DFT results

formula	space group	system	functional	remark	result	observed
Ag2InGaS4	P-3m1, No. 164	-	PBEsol	-	compression modulus 66 GPa	-
Cu4In4Se7S	Imm2	-3.6% uniaxial strain along [010], other dimensions held	HSE06	-	computed Eg 0.76 eV	-
CrPt5	P4/mmm, No. 123	(001)-plane biaxial strain: +1%, cell clamped out of plane	LDA	doubtful	magnetization M 0.00 Bohr magnetons per atom	-
SrMgSi4	P6/mmm, No. 191	-	PBEsol	-	formation energy per atom -0.15 eV atom⁻¹	-
ZnGa2S4	P-3m1, No. 164	in the ZnIn2S4 lattice	r2SCAN+D3(BJ)	-	computed smallest valence-to-conduction band gap at the same k-point 0.506 eV	-
Sc4AgGa2In	R-3m, No. 166	pressure: 12 GPa	r2SCAN	-	dilatation ΔV/V -10.85 %	-
WNi2	I4/mmm	-	PBEsol	-	cell volume per atom 12.1 Å³/atom	-
TaNi3	Pmmn	+1% uniaxial strain along [100]	PBEsol	-	DOS within ~0.2 eV of EF 0.614 states/eV per atom; E(ε) − E(0) 1.121 meV atom⁻¹; axial stress under uniaxial loading (tensile positive) 3.090 GPa	-
Zr2TiWSi4	Pm	-	LAK	doubtful: it includes the strain energy of another functional's geometry	formation energy per atom -0.54 eV atom⁻¹	-
LiNCO	R-3, No. 148	-	r2SCAN	-	computed smallest valence-to-conduction band gap at the same k-point 5.472 eV	-
K4AuI2Cl	Imma, No. 74	-	WC	-	CBM effective mass 0.83 mₑ	-
C6H4FNO2	P-1, No. 2	pressure: 1.5 GPa	LDA	-	hole eff. mass (directional harmonic avg.) 2.611 mₑ	-
Ni3AgCu2In2	R3m, No. 160	-	MACE-MPA-0 (machine-learned potential)	-	C11 199.0 GPa; C12 99.24 GPa; C13 70.93 GPa; C33 213.8 GPa; C44 19.34 GPa	-
Sr2LiPd4Sb3	P-4m2, No. 115	-	r2SCAN	-	cell volume per atom 22.4 Å³/atom	-
Lu4Sn3GeO14	R-3m	-	r2SCAN	-	computed smallest valence-to-conduction band gap at the same k-point 3.521 eV	-
NpAu2Ge2	I4/mmm	-	r2SCAN	not the ground state	DOS within ~0.2 eV of EF 0.267 states/eV per atom; spin polarisation in the vicinity of the Fermi level 3.71 %; maximum site-projected spin moment 3.918 μ_B	-
CsYHgSe3	Cmcm, No. 63	uniaxial strain ∥ [010]: +0.75%	TASK	-	CBM effective mass 0.39 mₑ	-
TaMoCr2C2	Pm	-	r2SCAN	-	Debye temperature from elastic constants 563.2 K	-
Hf4WC2N3	I4mm, No. 107	-	PBEsol	-	cell volume per atom 11.3 Å³/atom	-
U4ReOsAl6	P-3m1, No. 164	uniaxial strain ∥ [0001]: +1.5%	PBEsol	-	DOS within ~0.4 eV of EF 1.612 states/eV per atom; spin polarisation in the vicinity of the Fermi level 40.32 %; maximum site-projected spin moment 1.803 μ_B; E(ε) − E(0) 2.134 meV atom⁻¹; axial stress under uniaxial loading (tensile positive) 2.710 GPa	-
Fe3Ni	P4/mmm, No. 123	-	vdW-DF-cx	-	formation energy per atom 0.04 eV atom⁻¹	-
V5W3	P4/mmm, No. 123	-	PET-OMAD-S (machine-learned potential)	without LO-TO splitting	highest-frequency Γ mode without LO–TO splitting 307 cm^-1	-
MnFeNi4Ga2	P4/mmm, No. 123	uniaxial strain ∥ [001]: +2%	HSE06	doubtful: it relaxed to a cell whose proportions differ from the given one's by over 8%	computed Eg 0.00 eV	-
Au2NiIn	I4/mmm, No. 139	-	PBEsol	-	lowest ω_opt(Γ) (< 0 if imaginary) 69.99 cm^-1	-
AlB2-type ZrB2	P6/mmm	-2% uniaxial strain along [0001]	PBEsol	-	cell volume per atom 10.0 Å³/atom	unstrained ZrB2 (P6/mmm): volume 10.18 Å³/atom (diffraction)
PuI3	-	sheet	r2SCAN	-	EA 5.35 eV	-
SrSb2	P21/m, No. 11	-	OFR2	-	computed Eg 0.00 eV	-
LaPdInGa2	Imm2	+3% biaxial strain in the (100) plane	SevenNet-l3i5 (machine-learned potential)	-	cell volume per atom 22.4 Å³/atom	-
Ba4PbSeI2	P2/m	-4.5% biaxial strain in the (001) plane	r2SCAN	-	cell volume per atom 42.2 Å³/atom	-
Cu5Pt7	P3m1, No. 156	in the Cu5Co7 lattice	BLYP	-	DOS within ~0.4 eV of EF 0.539 states/eV per atom	-
Zn2SiO4 phase II	-	under uniaxial strain of -3% in the [001] direction, other dimensions fixed	TPSS	-	CBM effective mass 0.34 mₑ	-
CsPtF6	R-3m, No. 166	uniaxial strain ∥ [1-100]: -3%	r2SCAN	-	cell volume per atom 17.7 Å³/atom	-